First-principles data

Within SevenNet-0 (machine-learned potential), InAlO₃ (indium aluminum oxide) (R3c, #161) is found to have a stiffness matrix element C44 of 71.94 GPa. WSe₃ (tungsten selenide) (P4/nmm, #129) was studied in optB88-vdW (remark: doubtful: it relaxed to a cell whose proportions differ from the given one's by over 8%), where its volume per atom equals 34.7 A^3/atom. Within PET-OMat-S (machine-learned potential), TaNbCN (P3m1) (-0.5% biaxial strain in the (0001) plane) is found to have a strain energy of 1.020 meV/atom and a mean biaxial stress (tension positive) of -3.018 GPa. Within PBEsol, K₂TlScBr₆ (potassium thallium scandium bromide) (Fm-3m, #225) (at 8 GPa) is found to have a cell length a of 10.54 Å, a density of 4.579 g/cm^3, an average nearest-neighbour interatomic distance of 2.769 Å, a shortest K nearest-neighbour distance of 3.729 Å, a maximum distance from K to its first-shell neighbors of 3.729 Å and a volumetric change of -20.79 %. Fe3 Ge1 Mn6 Si2 (P-3m1, #164) (-2.25% biaxial strain in the (0001) plane) was studied in MACE-MPA-0 (machine-learned potential), where its strain energy equals 11.81 meV/atom and its mean biaxial stress (tension positive) equals -7.723 GPa. CuZnO₂ (copper zinc oxide) (P3m1, #156) was studied in PBEsol, where its density of electronic states g(E) within roughly 0.2 eV on either side of the Fermi level equals 0.659 states/eV per atom and its average Fermi velocity equals 2.168 10⁵ m/s. Within r2SCAN, Cl1 F1 K2 O4 S2 (Pm, #6) (-3% uniaxial strain along [100], other dimensions held) (remark: doubtful) is found to have an electron effective mass of 0.41 m0. Within PBE, HfZrC2 (P4/mmm) (+1% uniaxial strain along [001], other dimensions held) is found to have an average nearest-neighbour interatomic distance of 2.341 Å, a shortest Hf nearest-neighbour distance of 2.341 Å and a maximum distance from Hf to its first-shell neighbors of 2.363 Å. L10 PdFe (spins ferromagnetic) was studied in PBEsol, where its net magnetization equals 1.61 μ_B/atom. Experimentally, Fe0.5Pd0.5 (alloy, Fm-3m) has a saturation moment per atom of 1.586 μB. Ga5AlN6 (Cm) (+3% biaxial strain in the (100) plane) was studied in GFN1-xTB (tight binding), where its volume per atom equals 13.4 A^3/atom. Within PBE, SrSnO₃ (strontium tin oxide) (Imma, #74) (at 7.5 GPa) is found to have a volume per atom of 13.1 A^3/atom. As measured, SrSnO3 (Pnma) at ambient pressure has a volume of 13.07 Å³/atom (diffraction). Within PBEsol, rock-salt NbC (Fm-3m, #225) is found to have a bulk elastic modulus of 322 GPa. As measured, it has a bulk modulus of 320 GPa (298 K, isothermal). the Ti-Ni compound TiNi (Pmma, #51) (at 9 GPa) was studied in PBEsol, where its volume per atom equals 12.4 A^3/atom. In the lab, TiNi (P21/m) at ambient pressure shows a volume of 13.73 Å³/atom (diffraction). Ge1 Hf1 O4 (P-4m2, #115) was studied in PBEsol, where its computed minimum vertical band gap equals 1.159 eV. A sheet of SnSe (+1% biaxial strain in its plane) was studied in r2SCAN (remark: doubtful: it relaxed to a cell whose proportions differ from the given one's by over 8%), where its ionization potential (IP) equals 4.90 eV. Within r2SCAN, Ge1 O8 Ti1 Zr2 (Cm, #8) (at 10 GPa) is found to have a volume per atom of 12.5 A^3/atom. Within LDA, ordered In₀.₇₅Ga₀.₂₅Se (P3m1, #156) (+1% uniaxial strain along [0001], other dimensions held) is found to have a directionally averaged hole effective mass (harmonic mean) of 0.110 m0, a strain energy of 0.292 meV/atom and a uniaxial stress σ (positive in tension) of 0.327 GPa. Within PBEsol, ordered Mg₂Hf₀.₅Ti₀.₅O₄ (C2/m, #12) (remark: doubtful) is found to have an electron effective mass of 1.80 m0. TiWGe₂ (titanium tungsten germanide) (Pmm2, #25) was studied in PET-OMat-S (machine-learned potential), where its volume per atom equals 15.9 A^3/atom. Na₂SrSnO₄ (sodium strontium tin oxide) (P-6m2, #187) was studied in PBE (remark: doubtful), where its directionally averaged hole effective mass (harmonic mean) equals 2.921 m0. Within PET-OMAD-S (machine-learned potential), ZrTi₂NbSi₈ (zirconium titanium niobium silicide) (Amm2, #38) (remark: without LO-TO splitting) is found to have a highest-frequency Γ mode without LO–TO splitting of 450 cm^-1. Within r2SCAN+rVV10, AgCrTe₂ (silver chromium telluride) (R3m, #160) (+3% biaxial strain in the (0001) plane, other dimensions held) is found to have a highest spin moment of any atom of 3.285 Bohr magnetons, a strain energy of 16.07 meV/atom and a mean biaxial stress (tension positive) of 3.081 GPa. Within PET-OMat-S (machine-learned potential), Co7 Ge3 Si3 Ti4 (R3m, #160) (-2% biaxial strain in the (0001) plane) is found to have a strain energy of 12.59 meV/atom and a mean biaxial stress (tension positive) of -8.196 GPa. MgCd₄ZnTe₆ (magnesium cadmium zinc telluride) (Cm, #8) (+1% biaxial strain in the (001) plane) was studied in GLLB-SC, where its directionally averaged hole effective mass (harmonic mean) equals 0.247 m0. Within PBE, a sheet of MoSeTe (+3% biaxial strain in its plane) (remark: doubtful) is found to have a density of electronic states g(E) within roughly 0.2 eV on either side of the Fermi level of 0.236 states/eV per atom. Bi₂TiMoO₈ (bismuth titanium molybdenum oxide) (C2, #5) was studied in HSE06, where its computed Eg equals 2.80 eV. NdAuPb (P63/mmc) was studied in PBEsol, where its net magnetization equals 1.24 μ_B/atom. Mg2Pt (P6222) (-1% biaxial strain in the (10-10) plane) was studied in PBEsol, where its volume per atom equals 18.4 A^3/atom. Fe1 S4 Sb2 (Pnma, #62) (at 9 GPa) was studied in PET-MAD-S 1.6 (machine-learned potential), where its volume per atom equals 17.8 A^3/atom. Experiment gives Fe1 S4 Sb2 (Pnma) at ambient pressure a volume of 21.65 Å³/atom (diffraction). Within SCAN, BaMnSb2 (I4/mmm) (remark: not the ground state) is found to have a density of electronic states g(E) within roughly 0.2 eV on either side of the Fermi level of 0.473 states/eV per atom, a near-EF spin polarization of -45.78 % and a highest spin moment of any atom of 4.260 Bohr magnetons. In experiments on it, the ordered moment is 3.95 μB (for Mn, at 4 K, by neutron diffraction, on a single crystal). Within PBE0, ordered MnPS₁.₅Se₁.₅ (Cm, #8) (-0.5% biaxial strain in the (001) plane) is found to have a highest spin moment of any atom of 4.440 Bohr magnetons. In experiments on unstrained MnPS1.5Se1.5 (alloy, layered rhombohedral, MnPSe3 type, R-3), the ordered moment is 4.37 μB (for Mn, 15 K, neutron magnetic PDF). F1 N1 Ti1 (F-43m, #216) was studied in PBEsol, where its E_form equals -1.94 eV atom⁻¹.